Calculated properties

In2Ga2S3Se [R3m] / rVV10 / cell volume per atom 25.7 Å³/atom
LaB2C2 [I4/mcm] / LAK / cell volume per atom 11.9 Å³/atom; vs experiment: LaB2C2 (P4/mbm): volume = 11.55 Å³/atom (diffraction)
Mo2CuAl5 [P4/mmm] / r2SCAN / cell volume per atom 14.5 Å³/atom
CoPdSn4 [P4/mmm] / LDA / cell volume per atom 20.1 Å³/atom
antifluorite Mg2Ge / MS0 / cell volume per atom 21.6 Å³/atom
AlB2-type ZrB2 [P6/mmm], -2.4% uniaxial strain along [1-100] / LAK / cell volume per atom 10.3 Å³/atom; vs experiment: unstrained ZrB2 (P6/mmm): volume = 10.18 Å³/atom (diffraction)
CsRb2BiF6 [R3] / HSEsol / cell volume per atom 23.0 Å³/atom
Al2Se5 [C2/m], -2% [010] uniaxial strain / r²SCAN+D3(BJ) / cell volume per atom 24.7 Å³/atom